Computed values

BEEF-vdW run on tetragonal TiPd4Ge3 (I4/mmm, no. 139) finished: density of states within about 0.2 eV of the Fermi level = 0.459 states/eV per atom
DFT (PBEsol) run on cubic Te (Pm-3m, no. 221) finished: volume = 31.3 Å³ per atom [measured: Te (P3121): volume 34.00 Å³/atom (diffraction)]
DFT (PBEsol) run on tetragonal Rh5GaAs (P4/mmm, no. 123) (remark: doubtful: two programs disagree under PBEsol) finished: extinction coefficient at 589 nm = 4.050, refractive index at 193 nm = 1.386
DFT (PBEsol) run on CdNb2O6 (C2/m), -1.2% biaxial strain in the (001) plane finished: onset of strong absorption (10 per μm) = 4.159 eV, reflectance at 589 nm = 15.72 %, refractive index at 589 nm = 2.314, extinction coefficient at 589 nm = 0.000, refractive index at 193 nm = 1.835, extinction coefficient at 193 nm = 1.359
r2SCAN meta-GGA run on In2O3 (C2/m), +3% biaxial strain in the (001) plane, other dimensions held (remark: doubtful) finished: hole mass (harmonic mean over directions) = 1.575 m_e
DFT-LDA run on orthorhombic YC (Cmcm, no. 63), at the lattice parameters of YB finished: computed band gap = 0.00 eV
rVV10 run on C6H10F6N2Si (P2/c) finished: volume = 9.4 Å³ per atom [measured: volume 9.40 Å³/atom (100 K, diffraction)]
DFT-LDA run on cubic Na3SbSe4 (I-43m) finished: birefringence (extraordinary less ordinary index) = 0.000